## CuBiO2 (P4mm)
PBE+D3(BJ) results
bulk modulus: 69 GPa

## ordered Ge₀.₅Si₀.₅N (P6̄m2, no. 187)
optB88-vdW results
theoretical band gap: 0.00 eV

## CsLaNb₂O₇ (P4/mmm, no. 123), [100] axis strained uniaxially by -2%
DFT (PBE) results
volume: 15.9 Å³ per atom
measured: unstrained CsLaNb2O7 (P4/mmm): volume 15.49 Å³/atom (296 K, diffraction)

## Cs₂AgSbCl₆ double perovskite, +3% biaxial strain parallel to (001), zero out-of-plane strain
HSE06@PBE results
theoretical band gap: 2.15 eV

## LaSb₅O₁₂ (R3̄m, no. 166), under biaxial strain of +1.5% in the (0001) plane
SCAN results
theoretical band gap: 3.54 eV

## MgLu₂O₄ (I4/mmm, no. 139), at 6 GPa
DFT (PBE) results
volume: 11.5 Å³ per atom

## InAuS (Cmme)
DFT (LDA) results
remark: doubtful
lattice constant c: 5.084 Å

## Mn₂FePtNi₄ (Pmm2, no. 25), +3% biaxial strain parallel to (010), zero out-of-plane strain
DFT (r2SCAN) results
density of states within about 0.2 eV of the Fermi level: 0.581 states/eV per atom
spin polarisation near the Fermi level: -45.11 %
largest spin moment on one atom: 3.731 μB

## ZrVAl6 (P4/mmm)
MACE-MPA-0 (machine-learned potential) results
bulk modulus: 109 GPa

## SrZnTe₂ (P3m1, no. 156), at 0.5 GPa
DFT (LDA) results
mean electron effective mass: 0.09 electron masses

## PbNb₂O₆ (R3, no. 146), +1% biaxial strain parallel to (0001), zero out-of-plane strain
HSE06@PBE results
theoretical band gap: 4.50 eV

## SnSi₁₁ (Cm, no. 8)
DFT (PBE) results
remark: doubtful: the gap is so narrow that the bands may be inverted
mean electron effective mass: 0.27 electron masses

## PdAuSn₂ (P3̄m1, no. 164), [0001] axis strained uniaxially by -1%
LAK results
volume: 22.9 Å³ per atom

## ordered Mg₀.₅Zn₀.₅GeO₃ (R3, no. 146)
DFT (LDA) results
bulk modulus: 197 GPa

## Ba₂CaTi₃O₉ (P3̄m1, no. 164)
rigid-ion Morse (force field) results
remark: without LO-TO splitting
highest zone-center phonon frequency: 791 cm⁻¹

## Sr₄CuCoN₄ (C2/m, no. 12)
DFT (r2SCAN) results
shortest distance from Co to its first shell of neighbours: 1.669 Å
longest distance from Co to its first shell of neighbours: 1.669 Å

## Sn2GeSi3N8 (C2), +0.8% biaxial strain in the (001) plane
PET-OMat-S (machine-learned potential) results
energy relative to the unstrained cell: 1.786 meV/atom
mean in-plane stress, positive in tension: 3.016 GPa

## ordered GaP₀.₅As₀.₅ (Cm, no. 8), under biaxial strain of +2.4% in the (010) plane
revPBE results
theoretical band gap: 0.25 eV
measured: unstrained GaP0.5As0.5 (alloy, F-43m): band gap 2.0 eV (300 K)

## Al₃As₂Sb (P3m1, no. 156), at the lattice parameters of Ga₃As₂Sb
DFT (PBE) results
mean electron effective mass: 0.09 electron masses

## KNaFeF4 (I4mm), -2% uniaxial strain along [001]
SevenNet-l3i5+D3(BJ) (machine-learned potential) results
energy relative to the unstrained cell: 1.459 meV/atom
uniaxial stress, positive in tension: -1.570 GPa

## cubic ScPb₂TaO₆ (Fm3̄m, no. 225)
HSEsol results
remark: doubtful: the step to a band edge, which was taken from another method's bands, may not hold here
theoretical smallest direct gap: 4.011 eV

## Ga5Al3N8 (Cm), +1% uniaxial strain along [001]
DFT (PBEsol) results
lattice constant a: 10.27 Å
lattice constant b: 6.295 Å
lattice constant c: 7.562 Å
density: 5.075 g/cm³
mean distance to the nearest neighbour: 1.916 Å
shortest distance from Ga to its first shell of neighbours: 1.931 Å

## Ni₈In₃Bi (P6̄m2, no. 187)
RPBE results
remark: doubtful: it includes the strain energy of another functional's geometry
formation energy: 0.06 eV per atom

## Ta2NbC3 (P-3m1), at 3 GPa
DFT (PBE) results
change in volume: -0.928 %

## CdZnO2 (P3m1), -1.5% biaxial strain in the (0001) plane
SCAN results
energy relative to the unstrained cell: 3.372 meV/atom
mean in-plane stress, positive in tension: -2.487 GPa

## CsKF2 (P4/mmm)
PBE+D3 results
formation energy: -2.92 eV per atom

## InGaNSb (P3m1, no. 156), under biaxial strain of +1% in the (0001) plane
DFT (PBE) results
remark: doubtful
mean Fermi velocity: 4.095 10⁵ m/s

## YLi₂B₂C (I4/mmm, no. 139)
PW91 results
density of states within about 0.2 eV of the Fermi level: 0.323 states/eV per atom

## Sr2ScNbO6 (I4/m), +3% uniaxial strain along [100], other dimensions held
LAK results
remark: doubtful
hole mass (harmonic mean over directions): 2.010 m_e

## AlB₃N₄ (Imm2, no. 44), at 4 GPa
rVV10 results
volume: 9.4 Å³ per atom

## Fe₃PtNi₈ (Pmmm, no. 47), under biaxial strain of +3% in the (100) plane
EAM (force field) results
volume: 11.3 Å³ per atom

## ordered Ge₀.₂₅Si₀.₇₅O₂ (C2, no. 5)
DFT (PBE) results
mean electron effective mass: 0.63 electron masses